Task: estimate the optB88-vdW result for the (1 1 1) face of fluorite-type CoSi₂ in Fm3̄m (15.3 Å slab) (remark: doubtful: it includes the strain energy of another functional's geometry).
Answer: γ_surf 1.57 J m-2

Q: What does PET-MAD-S 1.6 (machine-learned potential) give for In₂GaAs₃ in I4̄m2?
A: The E_f is -0.38 eV per atom.

Q: What does PBEsol+U give for Cs₄MnCoS₄ in I222?
A: The largest on-site spin moment is 4.290 μB.

Q: What does DFT-PBE give for the (110) surface of YScInN3 in I4mm (4.7 Å film)?
A: The ionization potential is 3.55 eV.

Task: estimate the DFT (LDA) result for Pb₂ZrSnO₆ in P4mm.
Answer: a-axis length 5.749 angstrom, c lattice constant 4.155 angstrom, density 8.710 g cm⁻³, average nearest-neighbor distance 2.122 angstrom and mean Pb–neighbor distance (4 nearest neighbors) 2.559 angstrom

Task: estimate the DFT (r2SCAN) result for the (112̄0) face of ordered HgS₀.₂Se₀.₈ in R3m (8.6 Å slab).
Answer: calculated band gap Eg 0.84 eV

Q: What does PET-OMAD-S (machine-learned potential) give for ordered Zr₀.₅Ti₀.₅Si in Pmn2₁?
A: The wavenumber of the lowest-lying optical phonon at the Brillouin zone centre (negative if imaginary) is 154.3 cm⁻¹.

Task: estimate the DFT-PBE result for the (1 1 0) face of Ge in Ia3̄ (H-passivated thin film, t = 7.4 Å).
Answer: electron affinity (EA) 3.78 eV

Task: estimate the DFT-PBEsol result for Fe2Ni in Cmme.
Answer: atomic volume 10.8 Å3/atom

Task: estimate the DFT-PBE result for a freestanding sheet of CrAlO₂Cl₂ in Pmm2 (2 monolayers).
Answer: largest on-site spin moment 3.064 μB

Q: What does DFT-PBEsol give for the neutral V_Cs defect in alpha-CsHF₂ (32 atoms/cell)?
A: The average outward displacement of the defect's nearest neighbors is 0.206 angstrom and the maximum atomic displacement in the host lattice is 0.296 angstrom.

Task: estimate the DFT-PBEsol result for the (1 0 0) face of IrPd₂NiGe₂ in P4/nmm (5.6 Å slab).
Answer: average nearest-neighbor distance 2.410 angstrom, film thickness measured between the outermost atomic centers 4.083 angstrom and minimum interatomic distance 2.331 angstrom

Task: estimate the DFT-PBEsol result for CsTlP₂S₆ in Imm2.
Answer: a-axis length 7.078 angstrom, length of lattice vector b 9.063 angstrom, c lattice constant 8.343 angstrom, density 3.671 g cm⁻³, average nearest-neighbor distance 2.296 angstrom and minimum interatomic distance 1.987 angstrom

Task: estimate the DFT-PBE result for the (11-20) surface of RuIr in R-3m (5.4 Å film).
Answer: γ_surf 2.90 J m-2

Task: estimate the DFT (r2SCAN) result for titanium-site vanadium in TiW₇ in P2/m (1 of 4 replaced).
Answer: mean density of states in a window of roughly ±0.4 eV centred on EF 0.441 states/eV per atom

Q: What does rigid-ion Morse (force field) give for the (0 0 1) face of tetragonal rutile SnO₂ (4.9 Å slab)?
A: The γ_surf is 2.68 J m-2.

Task: estimate the DFT-PBE result for Ru2PtCoAl2 in P4mm.
Answer: mean density of states in a window of roughly ±0.2 eV centred on EF 0.755 states/eV per atom, spin polarisation in the vicinity of the Fermi level 18.97 % and largest on-site spin moment 1.371 μB

Task: estimate the rev-vdW-DF2 result for Sn₄SSe₂Te in Pm.
Answer: a-axis length 4.574 angstrom, length of lattice vector b 4.219 angstrom, c lattice constant 11.67 angstrom, density 5.845 g cm⁻³, average nearest-neighbor distance 2.771 angstrom and β (conventional cell) 90.05 deg

Task: estimate the DFT-PBE result for the (0 1 0) face of TaW in Cmmm (9.2 Å slab).
Answer: average nearest-neighbor distance 2.747 angstrom, film thickness measured between the outermost atomic centers 6.973 angstrom and minimum interatomic distance 2.700 angstrom

Task: estimate the DFT (r2SCAN) result for Re substituting for Mo in WMoGeSi3 in P4mm (1 in 4).
Answer: mean density of states in a window of roughly ±0.4 eV centred on EF 0.140 states/eV per atom

Task: estimate the DFT-PBE result for the (1 1 1) face of Cs₂SnI₆ in Fm3̄m (20.0 Å slab).
Answer: ionization potential 5.60 eV
Experiment gives Cs2SnI6 (Fm-3m) an ionisation energy of 5.94 eV (powder, 300 K, UPS).

Q: What does hybrid DFT (HSE06) give for a (001) film of PbF2 (about 8 Å thick)?
A: The calculated lowest direct bandgap is 5.773 eV.

Q: What does DFT-PBEsol give for L10 NiMn in P4/mmm?
A: The mean density of states in a window of roughly ±0.4 eV centred on EF is 0.690 states/eV per atom, the spin polarisation in the vicinity of the Fermi level is -40.58 % and the largest on-site spin moment is 3.448 μB.

Task: estimate the DFT-PBEsol result for the (11-20) surface of Si2CGe in P3m1 (5.2 Å film).
Answer: calculated band gap Eg 0.00 eV

Q: What does DFT-PBEsol give for Y2Sc2InGaN6 in C2?
A: The E_f is -1.25 eV per atom.

Q: What does DFT-PBE give for the In_Si defect (next to 1 Nb, 9 Si, 1 Ta and 3 W) in TaNbWSi₆ in P2 (1 of 24 replaced)?
A: The mean density of states in a window of roughly ±0.4 eV centred on EF is 0.304 states/eV per atom.

Q: What does HSE06@PBE give for the (112̄0) face of Zr₂Rh₂BiSb in R3m (9.0 Å slab)?
A: The ionization potential is 4.05 eV.

Q: What does PBE+D3 give for a neutral Li-on-In antisite (next to 4 Ag, 3 In and 7 Li) in Li2AgIn2 in R3m (35-atom cell)?
A: The mean density of states in a window of roughly ±0.4 eV centred on EF is 0.240 states/eV per atom.

Q: What does DFT-PBEsol give for a neutral H vacancy (site 2 of 2) in CsSrGa4H4 in P2/m (40-atom cell, from the pure elements)?
A: The E_form is 0.68 eV.

Q: What does GFN1-xTB (tight binding) give for the neutral V_W defect in W (32-atom supercell, elemental reference states)?
A: The E_form is 1.00 eV.
Experiment gives W (Im-3m) a vacancy formation energy of 4 eV (positron annihilation).

Q: What does LDA (VWN) give for the (112̄0) face of TlIn in R3̄m (8.7 Å slab)?
A: The mean density of states in a window of roughly ±0.2 eV centred on EF is 0.572 states/eV per atom.

Task: estimate the DFT-PBEsol result for the (112̄0) face of InAlO₃ in R3c (10.3 Å slab).
Answer: ionization potential 6.67 eV